{"compound": "hexagonal CdTe", "space_group": "P63mc", "experiment": "CdTe (P63mc): band gap = 1.47 eV (film, UV-Vis absorption)", "method": "r2SCAN0", "calculated E_gap [eV]": 2.62}
{"compound": "GaAl3N4", "space_group": "P-43m", "system": "under biaxial strain of -1% in the (001) plane", "experiment": "Al0.75Ga0.25N (alloy, wurtzite, P63mc): band gap = 5.25 eV (film, 300 K, deep-UV photoluminescence)", "method": "HSE06@PBE", "calculated E_gap [eV]": 4.61}
{"compound": "SrRu2As2", "space_group": "I4/mmm", "system": "-1% uniaxial strain parallel to [100]", "experiment": "unstrained SrRu2As2 (I4/mmm): band gap = 0 eV (a metal, no gap)", "method": "PBEsol", "calculated E_gap [eV]": 0.00}
{"compound": "SrTiO3", "space_group": "R3m", "experiment": "SrTiO3 (cubic perovskite, Pm-3m): band gap = 3.2 eV", "method": "PBE", "calculated E_gap [eV]": 2.16}
{"compound": "Lu2O2Se", "space_group": "P-3m1", "method": "r2SCAN+rVV10", "calculated E_gap [eV]": 2.54}
{"compound": "Ca4PdO6", "space_group": "R-3c", "system": "-3.6% (0001) biaxial strain, out-of-plane dimension fixed", "method": "HSE06@PBE", "calculated E_gap [eV]": 3.61}
{"compound": "PdP2", "space_group": "C2/c", "experiment": "band gap = 0.65 eV", "method": "PBE0", "calculated E_gap [eV]": 1.50}
{"compound": "SnSi2C3", "space_group": "Cm", "system": "under biaxial strain of +1.5% in the (001) plane", "method": "HSE06@PBE", "calculated E_gap [eV]": 1.86}
{"compound": "W3MoSe8", "space_group": "Pmm2", "system": "+3% uniaxial strain along [010]", "method": "optB88-vdW", "calculated E_gap [eV]": 0.95}
{"compound": "GaTe", "system": "sheet", "method": "r2SCAN", "calculated E_gap [eV]": 1.77}
{"compound": "PbTi2SnO6", "space_group": "P4/mmm", "system": "at 1.5 GPa", "method": "HSE06", "calculated E_gap [eV]": 2.25}
{"compound": "PbSiS4", "space_group": "I-4", "method": "PBE+D3", "calculated E_gap [eV]": 0.85}
{"compound": "NaMnH3", "space_group": "Pm-3m", "method": "HSE06", "remark": "not the ground state", "calculated E_gap [eV]": 2.54}
{"compound": "Ge2SeTe", "system": "isolated sheet, +6% equibiaxial in-plane strain", "method": "HSE06@PBE", "calculated E_gap [eV]": 1.40}
{"compound": "RuNi3Si4", "space_group": "Pm", "method": "PBE", "calculated E_gap [eV]": 0.00}
{"compound": "CaHfO2", "space_group": "R3m", "system": "in the SrHfO2 lattice", "method": "PBE", "calculated E_gap [eV]": 0.32}
{"compound": "AlN", "space_group": "Fm-3m", "system": "-1.5% biaxial strain in the (110) plane", "experiment": "unstrained AlN (P63mc): band gap = 6.23 eV (300 K)", "method": "HSE06", "calculated E_gap [eV]": 5.85}
{"compound": "Rb2AuSbI6", "space_group": "P4/mmm", "method": "HSE06+D3(BJ)", "calculated E_gap [eV]": 0.00}
{"compound": "Pb2ZrSnO6", "space_group": "I4mm", "method": "HSE06", "calculated E_gap [eV]": 3.41}
{"compound": "NbSiC2", "space_group": "Pm", "system": "+3.6% biaxial strain in the (001) plane", "method": "PBEsol", "calculated E_gap [eV]": 0.00}
{"compound": "InGaAlAs3", "space_group": "P3m1", "method": "PBEsol", "remark": "doubtful: the gap is so narrow that the bands may be crossed or inverted", "calculated E_gap [eV]": 0.11}
{"compound": "Si3GeSn2", "space_group": "I-4m2", "system": "at 1 GPa", "method": "GW (G0W0 from PBE)", "calculated E_gap [eV]": 0.78}
{"compound": "cubic WO3", "experiment": "WO3 (phase not stated): band gap = 2.7 eV (indirect, approximate)", "method": "revPBE", "calculated E_gap [eV]": 0.63}
{"compound": "Nb2CrN3", "space_group": "Immm", "method": "r2SCAN+rVV10", "calculated E_gap [eV]": 0.00}